Simulation summary

LDA gives SnNiCu2 in No. 6 (+3% shear strain between [001] and [010]) an electronic DOS in a window of about ±0.2 eV centered on the Fermi energy of 0.431 states/eV per atom, an E_strain of 1.927 meV per atom and a shear stress τ of 1.625 GPa.
PBEsol predicts that ZrPbO3 in No. 140 has a hole conductivity effective mass (directional harmonic mean) of 0.728 m_0.
GW (G0W0@PBE) predicts that tetragonal PbTiO3 in P4mm has a theoretical direct band gap of 3.934 eV.
As measured, Si0.5Ge0.5 (diamond-type random alloy, Fd-3m) has a highest zone-centre phonon of 490 cm⁻¹ (film, 300 K, Raman scattering). PBE predicts that SiGe in P3m1 (at 3 GPa) (remark: without LO-TO splitting) has a highest optical phonon frequency at Γ of 492 cm-1.
PBE gives ZrHfAl4C5 in No. 160 (+0.75% uniaxial strain along [11-20]) a cell volume per atom of 12.1 Å^3/atom.
r2SCAN predicts that ZnCdS2 in No. 8 (on the lattice of CdZnSe2) has a mean NN distance of 2.497 angstrom and a mean distance d_avg of the 4 nearest atoms from the S site of 2.558 angstrom.
When unstrained MgTe (P63mc) is measured, the volume is 32.42 Å³/atom (diffraction). PET-OMat-S (machine-learned potential) gives wurtzite MgTe in P63mc (-1% biaxial strain in the (0001) plane) a cell volume per atom of 34.1 Å^3/atom.
PET-OMat-S (machine-learned potential) predicts that Pt2NCl in No. 115 (+1.6% biaxial strain in the (001) plane, other dimensions held) (remark: without LO-TO splitting) has a highest optical phonon frequency at Γ of 684 cm-1.
PBEsol predicts that CaMg2As2 in P-3m1 has a lowest optical-branch frequency at the BZ center (negative for an imaginary mode) of 110.6 cm-1 and an average high-frequency dielectric constant of 9.152.
PBE gives TiSiC2 in No. 115 a hole conductivity effective mass (directional harmonic mean) of 1.226 m_0, a modulus of rigidity (Hill average) of 64.66 GPa, a polycrystalline Young's modulus (Hill) of 173.6 GPa, an elastic stiffness c11 of 353.3 GPa and an elastic stiffness c12 of 62.69 GPa.
MACE-MPA-0+D3(BJ) (machine-learned potential) predicts that VBiSr2O6 in No. 87 has a lowest optical-branch frequency at the BZ center (negative for an imaginary mode) of -81.91 cm-1.
MACE-MPA-0 (machine-learned potential) gives AlGa5N6 in No. 156 (-1% uniaxial strain along [11-20]) an E_strain of 0.982 meV per atom and a uniaxial normal stress (compression negative) of -2.733 GPa.
HSE06@PBE gives orthorhombic SnF2 (+2% uniaxial strain along [100], other dimensions held) a theoretical direct band gap of 4.880 eV.
PBE+U predicts that Fe2KRbF6 in No. 123 has a total magnetic moment per atom of 0.00 μB per atom.
PBE gives HfWSiC in Pmmm a formation energy per atom of 0.37 eV/atom.
LDA gives Sn2Ge3Si3 in No. 156 (at 2 GPa) a cell volume per atom of 22.8 Å^3/atom.
PBEsol gives NbTaLiNaO6 in No. 146 a hole conductivity effective mass (directional harmonic mean) of 2.307 m_0, a modulus of rigidity (Hill average) of 65.83 GPa, a polycrystalline Young's modulus (Hill) of 163.8 GPa, an elastic stiffness c11 of 199.9 GPa and an elastic stiffness c12 of 47.80 GPa.
PBE+D3(BJ) predicts that Ag7In3 in P3m1 (-1.5% biaxial strain in the (0001) plane) has an out-of-plane strain normal to (0001) of 1.374 %.
PBEsol predicts that Fe3Co5Pt8 in Amm2 has a cell volume per atom of 13.1 Å^3/atom.
PBE0@PBE predicts that AlGaBP3 in No. 20 (+1.5% shear strain between [010] and [001]) has a theoretical direct band gap of 2.745 eV.
When NbLaO4 (monoclinic fergusonite, C2/c) at ambient pressure is measured, the band gap is 4.35 eV (powder, UV-vis diffuse reflectance). HSE06 gives NbLaO4 in No. 115 (at 12 GPa) a theoretical bandgap energy of 2.85 eV.
PBEsol predicts that Si2GeO6 in No. 21 (at 20 GPa) has a density of 4.227 g/cc, a mean NN distance of 1.620 angstrom, a min. O–1NN distance of 1.587 angstrom, a largest O–ligand distance in the first coordination shell of 1.765 angstrom and a volumetric strain of -33.00 %.
r2SCAN+rVV10 predicts that FeOsLi2N6 in No. 148 (at 4 GPa) has a theoretical bandgap energy of 0.00 eV.
PET-OMat-S+D3(BJ) (machine-learned potential) predicts that YGaSc2Al2N6 in C2 (at 2 GPa) has a cell volume per atom of 10.5 Å^3/atom.